Calculated properties

Q: What does DFT-PBEsol give for the (11-20) surface of Pb4SnSeTe4 in R3m (6.8 Å film)?
A: The surface energy is 0.45 J/m2.

Task: estimate the DFT-PBEsol result for an IrInBi(110) slab in F$\bar{4}$3m (film thickness 9.1 Å) (remark: doubtful: it includes the strain energy of another functional's geometry).
Answer: surface energy 0.93 J/m2

Q: What does PET-OMat-S (machine-learned potential) give for a WC-type MoN(11$\bar{2}$0) slab in P$\bar{6}$m2 (film thickness 8.6 Å)?
A: The surface energy is 1.72 J/m2.

Task: estimate the DFT-PBE result for zinc at the scandium position (ZnSc) in ScInAl$_{2}$O$_{6}$ in R3 (1 out of 4).
Answer: net spin moment of the cell 1 μB and largest spin moment on one atom 0.108 μB

Q: What does DFT-PBE give for a neutral hafnium-on-silver antisite (HfAg) (6-fold site) in Ag$_{2}$HfWS$_{6}$ in R3 (pure-element reservoirs, 30-atom supercell)?
A: The formation energy is -4.28 eV.

Q: What does DFT (LDA) give for InGaAsSb in R3m (at a (0001) biaxial strain of +1.5%, indices referred to the ordered structure's axes)?
A: The density of states within about 0.4 eV of the Fermi level is 0.115 states/eV per atom.

Q: What does DFT-r2SCAN give for L12 ScIr$_{3}$ in Pm$\bar{3}$m?
A: The density of states within about 0.2 eV of the Fermi level is 0.960 states/eV per atom and the mean Fermi velocity is 4.159 10⁵ m/s.

Q: What does PBE0@PBE give for a neutral selenium vacancy defect (VSe) (next to 2 Bi and 4 Sb) in a sheet of BiSb$_{3}$Se$_{2}$Te$_{4}$ (calculated in a cell of 20 atoms)?
A: The ionization potential is 4.70 eV.

Task: estimate the DFT-PBE result for a EuGe2-type BaSi$_{2}$(11$\bar{2}$0) slab (film thickness 6.1 Å).
Answer: density of states within about 0.2 eV of the Fermi level 0.562 states/eV per atom

Q: What does DFT-PBE give for theta-TaN?
A: The volume is 10.9 Å³/atom.
In experiments on it, the volume is 10.78 Å³/atom (diffraction).

Q: What does DFT (LDA) give for a Ta$_{2}$VN$_{3}$(10$\bar{1}$1) slab in P$\bar{6}$2m (film thickness 7.2 Å)?
A: The work function is 4.20 eV.

Q: What does SevenNet-0+D3(BJ) (machine-learned potential) give for Sn3S2Se4 in Cm?
A: The shear modulus (Hill average) is 14.58 GPa, the Young's modulus (Hill average) is 38.60 GPa and the Poisson's ratio (Hill average) is 0.324.

Task: estimate the DFT-r2SCAN result for a HfTiC$_{2}$(10$\bar{1}$0) slab in R$\bar{3}$m (film thickness 3.7 Å).
Answer: theoretical band gap 0.59 eV

Task: estimate the DFT-PBE result for Ru3Ni in P-6m2 (under +1% of biaxial strain in the (0001) plane).
Answer: density of states within about 0.4 eV of the Fermi level 1.097 states/eV per atom

Task: estimate the DFT-PBEsol result for zinc at the gallium position (ZnGa) (site 5 of 5) in InGa$_{5}$P$_{2}$As$_{4}$ in P3m1 (1 out of 15).
Answer: lattice constant a 3.962 Å, lattice constant c 19.87 Å, mean distance from the doped site to its 4 nearest neighbours 2.418 Å and change in volume per atom -0.578 %

Task: estimate the DFT-PBEsol result for a (001) slab of open-framework Si (Si24) in Cmcm (6.3 Å film with H-terminated surfaces).
Answer: electron affinity 3.86 eV